When hafnium(IV) oxide [P4/nmm, tetragonal] is calculated with optB86b-vdW, the V/N is 10.2 A^3/atom. Experiment gives HfO2 (P21/c) a volume of 11.53 Å³/atom (diffraction).

We ran DFT (r2SCAN) on AgPdF3 [Imma] and found that its V/N is 14.0 A^3/atom.

We ran r²SCAN+rVV10 on TlI7 [P21212, orthorhombic] and found that its V/N is 41.2 A^3/atom.

When Ca2EuAlO5 [P4mm, tetragonal] is calculated with DFT (r2SCAN), the V/N is 12.2 A^3/atom.

When K2Ca2OTe2 [I4/mmm, tetragonal] is calculated with r²SCAN+rVV10, the V/N is 28.5 A^3/atom.

We ran DFT (r2SCAN) on Hf2VCo4NiB2 [P4/mbm] and found that its V/N is 11.5 A^3/atom.

When PbTiMoO6 [P3] is calculated with DFT (r2SCAN), the V/N is 13.9 A^3/atom.

When YVGe [P4/nmm, tetragonal] is calculated with DFT (r2SCAN), the V/N is 19.4 A^3/atom.

We ran DFT (r2SCAN) on MnRhIr [I4mm] and found that its V/N is 13.6 A^3/atom.

We ran r²SCAN+U+rVV10 on Mg2Mn2AsBr5 [R-3m, rhombohedral] and found that its V/N is 25.3 A^3/atom.

We ran r²SCAN+U on RbBiFe2O5 [P4/mmm, tetragonal] and found that its V/N is 13.3 A^3/atom.

We ran DFT (r2SCAN) on Ca2Ni3Ge2 [Pmma] and found that its V/N is 17.8 A^3/atom.

We ran rev-vdW-DF2 on BS2ClF6 [P1, triclinic] and found that its V/N is 17.4 A^3/atom.

When LiCoBO3 [P-1, triclinic] is calculated with DFT (r2SCAN), the V/N is 9.7 A^3/atom.

We ran DFT (r2SCAN) on Ta4Co5Si3 [C2/m, monoclinic] and found that its V/N is 12.6 A^3/atom.

We ran DFT (r2SCAN) on Ca2IrSi2 [C2/m] and found that its V/N is 20.5 A^3/atom.

When EuCuBi [P63/mmc, hexagonal] is calculated with r²SCAN+rVV10, the V/N is 25.6 A^3/atom.

We ran r²SCAN+rVV10 on Rb2NaGdCl6 [Fm-3m, cubic] and found that its V/N is 29.8 A^3/atom.

We ran r²SCAN+rVV10 on La3GaBr3 [Pm-3m, cubic] and found that its V/N is 32.5 A^3/atom. Experimentally, it has a volume of 32.03 Å³/atom (diffraction).

When CsTaB2O6 [Pmn21, orthorhombic] is calculated with DFT (r2SCAN), the V/N is 14.6 A^3/atom. In experiments on it, the volume is 14.41 Å³/atom (diffraction).

We ran r²SCAN+rVV10 on RbKAgAs [Ama2, orthorhombic] and found that its V/N is 30.6 A^3/atom.

We ran DFT (r2SCAN) on dimanganese trisulfate [R-3, rhombohedral] and found that its V/N is 12.8 A^3/atom.

When CaF2·6H2O [P321, trigonal] is calculated with r²SCAN+D3, the V/N is 7.5 A^3/atom.

We ran r²SCAN+U on Li2FeO4 [R-3] and found that its V/N is 12.3 A^3/atom.

When CaBiCl2 [R-3m, rhombohedral] is calculated with r²SCAN+rVV10, the V/N is 31.1 A^3/atom.

We ran DFT (r2SCAN) on EuB8O7N4 [P1, triclinic] and found that its V/N is 10.5 A^3/atom.

When barium bromide iodide [Pnma, orthorhombic] is calculated with DFT (r2SCAN), the V/N is 38.0 A^3/atom.

When SrNiGe [Pnma] is calculated with DFT (r2SCAN), the V/N is 22.5 A^3/atom. When SrNiGe (Pnma) is measured, the volume is 22.71 Å³/atom (293 K, diffraction).

When BiSbO3 [Imma] is calculated with DFT-PBE, the V/N is 19.1 A^3/atom.

We ran DFT (r2SCAN) on Mg2Os4IrSi3 [R3m, rhombohedral] and found that its V/N is 13.2 A^3/atom.

We ran DFT-PBE on BaTe2 [I4/mcm] and found that its V/N is 39.6 A^3/atom.

We ran DFT-PBE on Li3ZnGaGe4 [P63mc] and found that its V/N is 18.0 A^3/atom.